Formula, Symmetry, Case, Theory, Remark, Result, measured
Ge1 N4 Si2, No. 6, "Al substituting for Ge (site 1 of 2), 1 out of 4", LDA, "doubtful: the moment doesn't fit the electron count, so bands are partly filled on this k-mesh", calculated widest gap near the Fermi level 3.559 eV; calculated gap between filled and empty levels 0.000 eV, -
ordered WSe0.25Te1.75, No. 6, "Cr substituting for W (site 3 of 4), with 12.5% chromium", HSE03, doubtful, calculated widest gap near the Fermi level 0.710 eV; calculated gap between filled and empty levels 0.710 eV, -
Mo1 S1 Se1, No. 187, "Cl substituting for Se, 1 out of 8", r2SCAN, -, calculated widest gap near the Fermi level 0.761 eV; calculated gap between filled and empty levels 0.000 eV, "Mo1 S1 Se1 (P3m1): optical gap 1.78 eV (film, 1 layer, 0 K, photoluminescence of the neutral exciton)"
ordered In0.5Ga0.5Se, No. 160, "neutral interstitial H, calculated in a cell of 28 atoms", PBE+D4, -, calculated widest gap near the Fermi level 0.264 eV; calculated gap between filled and empty levels 0.000 eV, -
Sc2GaAlO6, Cm, -, PBEsol, -, calculated widest gap near the Fermi level 2.871 eV; calculated gap between filled and empty levels 2.871 eV, -
HfZr3O8, P-4m2, "N substituting for O (site 2 of 4), 12.5% N", r2SCAN, -, calculated widest gap near the Fermi level 0.927 eV; calculated gap between filled and empty levels 0.775 eV, -
ordered W0.75Mo0.25Se2, No. 25, "neutral interstitial O, calculated in a cell of 24 atoms", r2SCAN, -, calculated widest gap near the Fermi level 0.458 eV; calculated gap between filled and empty levels 0.458 eV, -
Mg2 S3 Sn1, No. 71, "neutral Sn-site vacancy, calculated in a cell of 30 atoms", HSE06, -, calculated widest gap near the Fermi level 1.470 eV; calculated gap between filled and empty levels 0.397 eV, -
wurtzite AlAs, P63mc, "Sn substituting for As, 1 in 18", SCAN, "doubtful: the moment doesn't fit the electron count, so bands are partly filled on this k-mesh", calculated widest gap near the Fermi level 1.488 eV; calculated gap between filled and empty levels 0.000 eV, undoped AlAs (F-43m): band gap 2.16 eV
Hf1 O4 Si1, No. 141, "neutral Si antisite on the Hf site, calculated in a cell of 36 atoms", PW91, -, calculated widest gap near the Fermi level 3.081 eV; calculated gap between filled and empty levels 3.081 eV, undoped Hf1 O4 Si1 (amorphous): band gap 6.0 eV
ordered Ge0.25Si0.75, No. 156, -, PBEsol, -, calculated widest gap near the Fermi level 0.222 eV; calculated gap between filled and empty levels 0.222 eV, -
Ge2SSe3, C2, under +2% of biaxial strain in the (100) plane ({001} on the underlying tetragonal axes), HSE06@PBE, -, calculated widest gap near the Fermi level 2.663 eV; calculated gap between filled and empty levels 2.663 eV, -
cubic RbCdF3, -, "neutral Cd self-interstitial, calculated in a cell of 40 atoms", rSCAN, -, calculated widest gap near the Fermi level 2.274 eV; calculated gap between filled and empty levels 2.274 eV, -
ordered Mg0.25Zn0.75O, No. 221, "neutral O-site vacancy (next to 2 Mg and 4 Zn), calculated in a cell of 32 atoms", HSE06@PBE, -, calculated widest gap near the Fermi level 2.445 eV; calculated gap between filled and empty levels 2.445 eV, "Mg0.25Zn0.75O (alloy, wurtzite, P63mc): band gap 3.8 eV (film, 300 K, optical absorption)"
CaMgSi, Pnma, "neutral Si vacancy, 24-atom cell", optB88-vdW, -, calculated widest gap near the Fermi level 0.274 eV; calculated gap between filled and empty levels 0.000 eV, undoped CaMgSi (Pnma): band gap 0.26 eV (photoemission)
wurtzite BeO, -, "neutral Be-site vacancy, calculated in a cell of 36 atoms", LDA, -, calculated widest gap near the Fermi level 7.135 eV; calculated gap between filled and empty levels 0.000 eV, "undoped BeO (wurtzite, P63mc): band gap 10.6 eV"
MgZn2O3, R3, "neutral O vacancy (site 4 of 4), 24-atom cell", PBE+D3(BJ), -, calculated widest gap near the Fermi level 1.567 eV; calculated gap between filled and empty levels 1.567 eV, "MgZn2O3 (alloy, P63mc): band gap 3.99 eV (film, optical transmission)"
ordered Cd0.5Zn0.5S0.5Se0.5, No. 156, "Br substituting for S (next to 4 Zn), with 12.5% bromine", PBE, "doubtful: the cells may differ in a second way, such as a distortion that only some of them made, so their differences needn't come from the stated change", calculated widest gap near the Fermi level 0.527 eV, "Cd0.5Zn0.5S0.5Se0.5 (wurtzite, P63mc): band gap 2.43 eV (film, 300 K, optical transmission)"
Pb2ZnO3, P4mm, "Tl substituting for Pb (site 1 of 4), 25% Tl", LDA, doubtful, calculated widest gap near the Fermi level 1.358 eV, -
S2 Sn1, No. 141, "Sb substituting for Sn, 1 out of 8", PW91, -, calculated widest gap near the Fermi level 0.314 eV; calculated gap between filled and empty levels 0.000 eV, undoped S2 Sn1 (P-3m1): band gap 2.34 eV (indirect absorption edge at 5-300 K)
cubic antiperovskite Na3OCl, -, "neutral interstitial Li, calculated in a cell of 35 atoms", r2SCAN, -, calculated widest gap near the Fermi level 2.752 eV; calculated gap between filled and empty levels 0.000 eV, -
Li2 O6 Te1 Zr1, No. 146, "Cu substituting for Li (site 2 of 2), 1 out of 8", HSEsol, -, calculated widest gap near the Fermi level 2.461 eV; calculated gap between filled and empty levels 2.461 eV, undoped Li2 O6 Te1 Zr1 (R3): band gap 4.06 eV
ordered In0.25Ga0.75N, No. 156, "Al substituting for Ga (site 3 of 3), 1 out of 12", PBE, -, calculated widest gap near the Fermi level 0.667 eV; calculated gap between filled and empty levels 0.667 eV, "In0.25Ga0.75N (alloy, wurtzite, P63mc): band gap 2.71 eV (film, spectroscopic ellipsometry)"
Li2 Mo1 O6 Zr1, No. 146, "Mg substituting for Li (3-fold site), 1 out of 8", PBE, -, calculated widest gap near the Fermi level 2.540 eV; calculated gap between filled and empty levels 0.000 eV, -
Al5 In1 N6, No. 157, "Zn substituting for Al (site 1 of 2), 1 out of 15", PBE+D3(BJ), -, calculated widest gap near the Fermi level 2.737 eV; calculated gap between filled and empty levels 0.000 eV, -
Mg2Cd3Te5, P1, -, PBE, -, calculated widest gap near the Fermi level 1.008 eV; calculated gap between filled and empty levels 1.008 eV, "Cd0.6Mg0.4Te (alloy, F-43m): band gap 2.35 eV (film, 5 K)"
Bi2In2As3Br3, -, "neutral As-on-In antisite (next to 1 As and 5 Br) in a sheet, 20-atom cell", HSE06@PBE, -, calculated widest gap near the Fermi level 1.026 eV; calculated gap between filled and empty levels 1.026 eV, -
GaAl5N6, Cm, "neutral N vacancy (site 6 of 6), 36-atom cell", TPSS, -, calculated widest gap near the Fermi level 2.538 eV; calculated gap between filled and empty levels 0.180 eV, -
Bi2 O8 W1 Zr1, No. 5, "neutral O-site vacancy (site 1 of 4), calculated in a cell of 24 atoms", HSE06@PBE, doubtful, calculated widest gap near the Fermi level 1.624 eV, -
As, -, atomically thin sheet, HSEsol, doubtful: the cell's symmetry or starting geometry may have kept it from a lower structure, calculated widest gap near the Fermi level 0.737 eV; calculated gap between filled and empty levels 0.737 eV, -
ordered GaSe0.75S0.25, No. 156, "neutral S antisite on the Se site (site 2 of 3), 32-atom supercell at +2% (0001) epitaxial strain", HSE06+D3(BJ), doubtful, calculated widest gap near the Fermi level 1.327 eV, -
ordered MgS0.25Se0.5Te0.25, No. 8, "neutral interstitial Li, calculated in a cell of 32 atoms", r2SCAN, -, calculated widest gap near the Fermi level 2.558 eV; calculated gap between filled and empty levels 0.000 eV, -